| Crystal | Space group | System | Theory | Volume per atom [Å³/atom] | experiment |
|---|---|---|---|---|---|
| tetragonal LaIrSi3 | I4mm | -3% (001) biaxial strain | r²SCAN | 17.4 | unstrained LaIrSi3 (I4mm): volume = 18.04 Å³/atom (diffraction) |
| tetragonal SnZn3Te4 | P4/mmm | P = 1 GPa | r²SCAN | 25.2 | - |
| tetragonal CsTlFBr | P4mm | - | PET-MAD-S 1.6 (machine-learned potential) | 36.2 | - |
| VAu4 | I4/m | - | GGA-PBEsol | 16.6 | - |
| monoclinic ordered Sn0.75Si0.25O2 | P2 | +2% uniaxial strain parallel to [100] | rigid-ion Morse (force field) | 11.0 | - |
| hexagonal Ni7Si4 | P-6m2 | -0.5% (0001) biaxial strain | MACE-MPA-0 (machine-learned potential) | 11.5 | - |
| orthorhombic PtNiSi2 | Pmc21 | -0.75% (001) biaxial strain | GGA-PBE | 13.6 | - |
| monoclinic Hf3VO8 | C2/m | - | CHGNet 0.3.0 (machine-learned potential) | 12.1 | - |
| trigonal ordered Sn0.375Ge0.625 | P3m1 | P = 2 GPa | GFN1-xTB (tight binding) | 26.7 | - |
| MoSi2-type CuZr2 | - | - | r²SCAN | 19.3 | volume = 19.33 Å³/atom (diffraction) |
| monoclinic Zr3CN2 | C2/m | - | GGA-PBEsol | 12.1 | - |
| trigonal HfZrTi2S8 | P3m1 | +4.5% (0001) biaxial strain | optB88-vdW | 22.3 | - |
| trigonal ordered In0.25Ga0.75S | P3m1 | - | rev-vdW-DF2 | 23.0 | - |
| trigonal Pt2Ge3 | P-3m1 | - | GGA-PBE | 18.4 | - |
| Hg3SeTe2 | P3m1 | -3.6% uniaxial strain along [0001] | LDA | 31.5 | - |
| hexagonal GaNbC2 | P63mc | - | MACE-MPA-0+D3(BJ) (machine-learned potential) | 13.2 | - |
| rhombohedral ordered CdI1.5Cl0.5 | R-3m | - | vdW-DF-cx | 33.5 | - |
| orthorhombic ordered Ga0.5Al0.5P | Pmc21 | - | PET-OMat-S (machine-learned potential) | 20.9 | - |
| tetragonal YCd4PO4 | P4/mmm | +1.6% (001) biaxial strain | LDA | 16.1 | - |
| Ag2InSb | P4/mmm | - | GGA-PBE | 22.2 | - |
| InCuGa2O4 | P-6m2 | - | GGA-PBE | 12.5 | - |
| CuSnO2 | P4mm | - | vdW-DF2 | 17.6 | - |
| cubic AlN | Fm-3m | - | LDA | 8.1 | AlN (P63mc): volume = 10.43 Å³/atom (diffraction) |
| SrMg2CO | P3m1 | - | PBEsol+D3(BJ) | 14.9 | - |
| K2AgLuCl6 | Fm-3m | - | PET-OMat-S (machine-learned potential) | 29.7 | - |
| BaS3 | P-421m | - | WC | 23.9 | BaS3 (P21212): volume = 24.16 Å³/atom (diffraction) |
| rhombohedral MgNiO2 | R-3m | +1.2% (0001) biaxial strain | rigid-ion Morse (force field) | 9.5 | - |
| rhombohedral ordered Sn0.5Ge0.25Si0.25 | R3m | +1.2% (0001) biaxial strain | GFN1-xTB (tight binding) | 28.2 | - |
| trigonal Ru3Ni5Ge2Si2 | P3m1 | - | GGA-PBEsol | 11.9 | - |
| rhombohedral AuGaSeTe | R3m | - | GGA-PBEsol | 27.1 | - |
| CdZnS2 | P3m1 | P3m1 order with 12% unlike pairs | GGA-PBEsol | 21.9 | - |
| CsCl-type CsAu | - | - | r²SCAN | 39.1 | volume = 38.71 Å³/atom (diffraction) |